Computed values

Calculations on rhombohedral SnFe2PbO6 [R3] with TPSS (remark: doubtful: it includes the strain energy of another functional's geometry) yield an E_form of -1.30 eV/atom.
With GGA-PBE, we obtain for monoclinic FeKSSe [Cc] (+3.6% (001) biaxial strain) (remark: not the ground state) a longest center-to-vertex distance in the Se coordination polyhedron of 2.349 angstrom and an out-of-plane strain ε_⊥ for the (001) orientation of -1.221 %.
With r²SCAN, we obtain for alpha-Zr [P63/mmc] (-3% (10-10) biaxial strain) (remark: doubtful) a ⟨v_F⟩ of 3.295 10⁵ m/s.
Calculations on orthorhombic SnTeO5 [Pnma] with MACE-MPA-0 (machine-learned potential) yield an E_form of -1.10 eV/atom.
With GGA-PBEsol, we obtain for HfCuTeSe [R3m] (at 8 GPa) a mean atomic volume of 18.7 Å³/atom.
With GGA-PBE, we obtain for ZrTa2TiSi4 [Pmm2] (+1.5% uniaxial strain along [010]) a mean atomic volume of 16.3 Å³/atom.
Calculations on hexagonal SnCs4PI3 [P-6m2] (under uniaxial strain of +1% in the [0001] direction) with GGA-PBE yield a lattice constant a of 11.00 angstrom, a length of lattice vector c of 5.048 angstrom, a D_calc of 3.333 g/cc, an average nearest-neighbor distance of 3.504 angstrom, a shortest Cs–neighbor distance in the first coordination shell of 3.546 angstrom and a longest center-to-vertex distance in the Cs coordination polyhedron of 4.353 angstrom.
Calculations on rhombohedral SnMgO3 [R32] with GGA-PBEsol yield a lowest ω_opt(Γ) (< 0 if imaginary) of 193.9 1/cm.
In the lab, Fe3Si (Fm-3m) shows an ordered moment of 2.4 μB (for Fe). Calculations on cubic Fe3Si [Pm-3m] with GGA-PBE yield a N(E) within ~0.2 eV of E_F of 0.740 states/eV per atom, a ⟨v_F⟩ of 2.379 10⁵ m/s, a spin polarisation near the Fermi level of -61.56 % and a largest local magnetic moment (spin contribution) of 2.115 μ_B.
With LDA, we obtain for an isolated sheet of Bi5SbS9 an ionization energy of 6.41 eV.
Calculations on Nb4VC2N3 [P-6m2] (-0.75% uniaxial strain along [11-20]) with GGA-PBEsol yield a length of lattice vector c of 14.01 angstrom, a D_calc of 7.788 g/cc, an average nearest-neighbor distance of 2.176 angstrom, a shortest C–neighbor distance in the first coordination shell of 2.129 angstrom, a longest center-to-vertex distance in the C coordination polyhedron of 2.203 angstrom and an average Poisson strain of 0.179 %.
Calculations on Al4Se3S [P3m1] with PET-OMAD-S+D3(BJ) (machine-learned potential) yield an E_form of -0.66 eV/atom.
With GGA-PBEsol, we obtain for tetragonal Cu2LiNaSe2 [P4mm] (under uniaxial strain of -3% in the [001] direction) an average Poisson strain of 0.790 %.
Calculations on cubic RuMoV2 [Fm-3m] (at 1.5 GPa) with MACE-MPA-0 (machine-learned potential) yield a lowest ω_opt(Γ) (< 0 if imaginary) of 188.9 1/cm.
With LDA, we obtain for orthorhombic NbLaSr2O6 [Amm2] (remark: doubtful) a hole effective mass m_h* harmonically averaged over directions of 0.793 m_e.
With HSEsol, we obtain for trigonal Ga2InScO6 [P-3m1] a calculated band gap of 3.76 eV.
With GGA-PBEsol, we obtain for trigonal MoTaN2 [P-3m1] (+1.6% equibiaxial strain in (10-10), other strain components zero) a N(E) within ~0.2 eV of E_F of 0.407 states/eV per atom, a ⟨v_F⟩ of 5.980 10⁵ m/s, an E_strain of 13.54 meV per atom and an average in-plane normal stress (+ tensile, − compressive) of 13.58 GPa.
Calculations on tetragonal SnCs2Br4Cl2 [I4/mmm] with HSE06 yield a calculated band gap of 2.58 eV.
With PET-OMAD-S (machine-learned potential), we obtain for monoclinic Sc3Y2N5 [C2/m] a lowest ω_opt(Γ) (< 0 if imaginary) of 156.2 1/cm.
Calculations on monoclinic Re2Mo2S5Se3 [Pm] (strained +3% in shear between [010] and [001]) with PBE+D3(BJ) yield a tangential stress of 0.693 GPa.
Calculations on an isolated sheet of BiAgPCl (+1% equibiaxial in-plane strain) with GGA-PBEsol (remark: without LO-TO splitting) yield a maximum zone-center phonon frequency (no LO-TO splitting) of 265 1/cm.
Calculations on orthorhombic WSnO5 [Pmc21] (+1% (100) biaxial strain) with HSE06 yield a calculated band gap of 3.70 eV.
Measurements on unstrained GaN (hexagonal, P63mc) find a band gap of 3.4 eV. With GW (G₀W₀@PBE), we obtain for GaN (-1.5% (11-20) biaxial strain) a calculated band gap of 3.19 eV.
With revTPSS, we obtain for monoclinic Cd3SeTe2 [Cm] (Cm atomic arrangement with 39% mixed pairs) (remark: doubtful: it includes the strain energy of another functional's geometry) an E_form of -0.41 eV/atom.